Computed values

| Crystal | Symmetry | Case | Method | Remark | Result | measured |
|---|---|---|---|---|---|---|
| LaH$_{3}$O$_{3}$ | P6$_{3}$, no. 173 | - | SevenNet-0 (machine-learned potential) | doubtful | volume 10.4 Å³/atom | - |
| ordered W$_{0.5}$Mo$_{0.5}$N | Pmm2, no. 25 | ε_[100] = -1%, uniaxial | DFT (PBEsol) | doubtful: the average over energy may be far from the value at the Fermi level itself, and can even change the other way | near-Fermi-level density of states (DOS, window half-width ≈ 0.2 eV) 0.507 states/eV per atom | - |
| tantalum vanadium germanide (Ta$_{3}$V$_{7}$Ge$_{6}$) | P-62m, no. 189 | - | DFT (PBEsol) | - | theoretical E$_{g}$ 0.00 eV | - |
| ZrPtSSe$_{3}$ | - | ultrathin sheet, ε$_{biax}$ = +0.75% in plane | HSE06@PBE | doubtful | ionization potential (IP) 5.89 eV | - |
| ordered GaAs$_{0.8}$Sb$_{0.2}$ | Cm, no. 8 | ε_[010] = -1.5%, uniaxial | PET-OMat-S (machine-learned potential) | - | volume 24.8 Å³/atom | - |
| HfSnO4 | I41/a | at 4 GPa | r2SCAN meta-GGA | - | theoretical E$_{g}$ 3.96 eV | - |
| La$_{5}$Si$_{5}$I$_{3}$ | C2/m, no. 12 | (001) in-plane biaxial strain of -1% | PET-OMat-S (machine-learned potential) | - | strain energy per atom 1.343 meV atom⁻¹; average in-plane normal stress (+ tensile, − compressive) -0.740 GPa | - |
| GeS$_{2}$ | Ibam, no. 72 | - | PET-OMAD-S+D3(BJ) (machine-learned potential) | doubtful: it relaxed to a cell whose proportions differ from the given one's by over 8% | lowest optical phonon frequency at Γ (imaginary shown as negative) 64.89 cm-1 | - |
| 1T-HfSe2 | P-3m1 | - | r2SCAN+rVV10 | - | lowest optical phonon frequency at Γ (imaginary shown as negative) 104.1 cm-1 | - |
| Sn$_{3}$S$_{2}$Se | P-3m1, no. 164 | ε_[11-20] = -0.5%, uniaxial | DFT (PBEsol) | - | cell parameter a 4.110 Å; c-axis length 10.09 Å; crystallographic density D$_{x}$ 5.637 g cm⁻³; mean nearest-neighbour distance 2.890 Å; minimum first-shell distance around S 2.876 Å; longest center-to-vertex distance in the S coordination polyhedron 2.882 Å | - |
| CrFePtPd | Pmm2 | - | DFT-LDA | - | near-Fermi-level density of states (DOS, window half-width ≈ 0.4 eV) 1.009 states/eV per atom; maximum atom-resolved spin moment 2.747 Bohr magnetons | - |
| intermetallic ScNi$_{5}$ | P6/mmm, no. 191 | - | RPBE | - | magnetic moment per atom 0.27 μ_B/atom | - |
| Nb5C2N3 | R-3m | at 2 GPa | DFT (PBEsol) | - | cell parameter a 3.106 Å; c-axis length 38.29 Å; crystallographic density D$_{x}$ 8.261 g cm⁻³; mean nearest-neighbour distance 2.184 Å; minimum first-shell distance around C 2.168 Å; longest center-to-vertex distance in the C coordination polyhedron 2.171 Å | - |
| strontium copper thallium oxide (Sr$_{2}$CuTl$_{2}$O$_{6}$) | Cmce, no. 64 | ε_[010] = -2.4%, uniaxial | DFT (PBEsol) | - | longest center-to-vertex distance in the Tl coordination polyhedron 2.100 Å; average lateral strain 0.777 % | - |
| WReO6 | Pmma | - | DFT (PBE) | - | near-Fermi-level density of states (DOS, window half-width ≈ 0.4 eV) 0.133 states/eV per atom | - |
| yttrium aluminum oxide (YAl$_{3}$O$_{6}$) | C2/m, no. 12 | (001) in-plane biaxial strain of +1.5% | revPBE | - | theoretical direct gap E$_{g}$,dir 4.328 eV | - |
| ordered InSe$_{0.5}$S$_{0.5}$ | - | ultrathin sheet | DFT-LDA | doubtful | electron affinity (EA) 4.50 eV | - |
| GdScSi4 | I-4m2 | - | MACE-MPA-0 (machine-learned potential) | - | ΔH$_{f}$ -0.47 eV/atom | - |
| ScGe$_{2}$SbS$_{5}$ | P3m1, no. 156 | - | GW (G0W0 from PBE) | - | theoretical direct gap E$_{g}$,dir 1.032 eV | - |
| lithium beryllium phosphide (LiBeP) | P4/nmm, no. 129 | - | DFT (PBEsol) | - | volume 12.9 Å³/atom | volume 13.15 Å³/atom (diffraction) |
| VPtGeSi | Pm, no. 6 | (001) in-plane biaxial strain of +3% | DFT (PBEsol) | - | theoretical E$_{g}$ 0.00 eV | - |
| K8Cu3Co2O10 | Cm | - | r2SCAN meta-GGA | - | maximum atom-resolved spin moment 1.710 Bohr magnetons | - |
| ordered RbTa$_{0.5}$Nb$_{0.5}$O$_{3}$ | Fm-3m, no. 225 | using the K$_{2}$TaNbO$_{6}$ cell parameters | DFT (PBEsol) | without LO-TO splitting | highest optical phonon frequency at Γ 895 cm-1 | - |
| cubic MnK$_{2}$F$_{6}$ | - | - | r2SCAN meta-GGA | - | volume 14.8 Å³/atom | - |